DFT results

DFT-HSE06 predicts that brownmillerite Sr₂In₂O₅ (space group Ima2) has a calculated maximum gap around the Fermi energy of 2.306 eV and a calculated occupied-unoccupied gap of 2.306 eV.
rev-vdW-DF2 predicts that a 2D form of rhombohedral CuBiSeTe (space group R3̄m) (2 layers) has an IP of 5.2 eV.
DFT-r2SCAN predicts that triclinic CoBiAsO₅ (space group P1̄) has a max. atomic spin moment ms of 2.631 Bohr magnetons.
HSE12s gives the (001) surface of orthorhombic Nb₂B₃ (space group Cmcm) (7.8 Å film) a work function of 4.1 eV.
r2SCAN+rVV10 gives the (110) surface of cubic TaMnCo₂ (space group Fm3̄m) (8.3 Å film) a calculated bandgap of 0.0 eV.
DFT (LDA) gives CoNiCu2 (space group R3m) an average DOS within approximately ±0.2 eV of the Fermi level of 0.917 states/eV per atom, a Fermi-surface average of vF of 3.224 10⁵ m/s, a degree of spin polarisation around EF of -61.30 % and a max. atomic spin moment ms of 1.514 Bohr magnetons.
DFT-PBEsol gives the (010) surface of monoclinic LaNiO₃ (space group C2/c) (5.4 Å film) an average nearest-neighbor distance of 1.959 Å, an extent of the slab's atomic coordinates along the surface normal of 4.713 Å and a separation of the closest pair of atoms of 1.836 Å.
DFT-HSE06 predicts that the (010) surface of monoclinic Y₂ScZr₃N₆ (space group C2/m) (9.8 Å film) has a calculated bandgap of 0.0 eV.
DFT-HSE06 predicts that orthorhombic La₃InO₆ (space group Cmc2₁) has a calculated maximum gap around the Fermi energy of 4.358 eV and a calculated occupied-unoccupied gap of 4.358 eV.
DFT-HSE06 gives hexagonal WRh₃ (space group P6₃/mmc) an average DOS within approximately ±0.4 eV of the Fermi level of 0.527 states/eV per atom.
PET-OMAD-S (machine-learned potential) gives rhombohedral Ba₂PtGa (space group R3m) an E_form of -0.6 eV per atom.
DFT (LDA) predicts that a substitutional Ru impurity at the Ge site (RuGe) in L12 Ni₃Ge (space group Pm3̄m) (1 in 8) (remark: doubtful: it includes the strain energy of another functional's geometry) has a substitution energy of 2.6 eV.
DFT-r2SCAN predicts that ZnP2 (space group Pna21) has a mean atomic volume of 20 Å3/atom. In experiments on ZnP2 (P43212), the volume is 19.82 Å³/atom (diffraction).
DFT-HSE06 predicts that a substitutional Au impurity at the Rh site (AuRh) (site 2 of 2) in hexagonal HfNbRh₆ (space group P6̄m2) (1 in 18) has a substitution energy of 0.6 eV.
DFT-r2SCAN predicts that a substitutional Ru impurity at the Ni site (RuNi) in hexagonal barium nickelate (BaNiO₃) (space group P6₃mc) (1 in 6) has a net μ_spin per cell of 2 Bohr magnetons and a max. atomic spin moment ms of 1.281 Bohr magnetons.
DFT-HSE06 gives the (001) surface of B-tantalum pentoxide (space group C2/c) (10.7 Å film) an average nearest-neighbor distance of 1.855 Å, an extent of the slab's atomic coordinates along the surface normal of 11.89 Å and a separation of the closest pair of atoms of 1.727 Å.
HISS predicts that a substitutional Sb impurity at the Fe site (SbFe) in tetragonal diiron boride (space group I4/mcm) (1 in 16) has an average DOS within approximately ±0.4 eV of the Fermi level of 0.211 states/eV per atom, a degree of spin polarisation around EF of -20.49 %, a net μ_spin per cell of 41.04 Bohr magnetons and a max. atomic spin moment ms of 3.126 Bohr magnetons.
DFT-HSE06 gives a substitutional B impurity at the Al site (BAl) in β-silver aluminate (1 in 8) a calculated maximum gap around the Fermi energy of 2.370 eV and a calculated occupied-unoccupied gap of 2.370 eV. Experiment gives undoped AgAlO2 (Pna21) a band gap of 2.95 eV (powder).
DFT-HSE06 gives cubic Ti₄Au₄AlTl₃ (space group P4̄3m) a calculated bandgap of 0.7 eV.
PET-OMAD-S (machine-learned potential) gives the (001) surface of cotunnite lead chloride (5.0 Å film) a surface energy per unit area of 0.2 J m⁻².
DFT-r2SCAN predicts that Ag2TeS (space group Cmc21) has a lattice parameter a of 4.546 Å, a unit cell dimension b of 10.39 Å and a length of lattice vector c of 8.437 Å.
HSEsol predicts that the (112̄0) surface of hexagonal EuCdPb (space group P6₃mc) (10.0 Å film) has a calculated bandgap of 0.0 eV.
DFT-r2SCAN gives the (100) surface of tetragonal SrIr₂Si₂ (space group I4/mmm) (4.1 Å film) an average DOS within approximately ±0.2 eV of the Fermi level of 0.567 states/eV per atom.
HSE12s+SOC gives monoclinic InSn₃Bi (space group P2₁/m) an average DOS within approximately ±0.2 eV of the Fermi level of 0.466 states/eV per atom.
PBEsol+DMFT gives the (001) surface of Ni8Sb (space group I4/mmm) (5.4 Å film) a maximum PM-phase persistent d-shell moment of 0.487 Bohr magnetons, a largest instantaneous d-shell moment m_inst of 1.027 Bohr magnetons and a quasiparticle mass enhancement of 2.952.
DFT-HSE06 gives orthorhombic MnFe₂Ni₃ (space group Amm2) (remark: doubtful: it includes the strain energy of another functional's geometry) an E_form of 0.0 eV per atom.
DFT-HSE06 gives the (110) surface of cubic TiV₂Ir (space group F4̄3m) (8.5 Å film) an average DOS within approximately ±0.2 eV of the Fermi level of 0.696 states/eV per atom.
DFT-r2SCAN predicts that a film with its surfaces parallel to the (100) planes of VWRu (about 8 Å thick, with Fe for the outermost Ru) (remark: doubtful) has a net magnetization of 0.3 μB/atom.
mBEEF predicts that the (010) surface of orthorhombic cobalt sulfarsenide (CoAsS) (space group Pmn2₁) (18.1 Å film) has a work function of 4.7 eV.
DFT-HSE06 predicts that the (112̄0) surface of trigonal SrCoAsO₆ (space group P312) (7.3 Å film) has an IP of 7.7 eV.
SCAN0 gives Ba3Mn2WO9 (space group P-3m1) (remark: doubtful) a calculated maximum gap around the Fermi energy of 1.199 eV and a calculated occupied-unoccupied gap of 1.199 eV.
DFT-HSE06 gives rhombohedral K₂PbMoWO₈ (space group R3m) a D_calc of 5.133 g/cm3, an average nearest-neighbor distance of 1.955 Å, a lattice parameter a of 6.097 Å, a length of lattice vector c of 20.90 Å, an average bond length from Mo to its 4 closest atoms of 1.760 Å and an average bond length from W to its 4 closest atoms of 1.781 Å.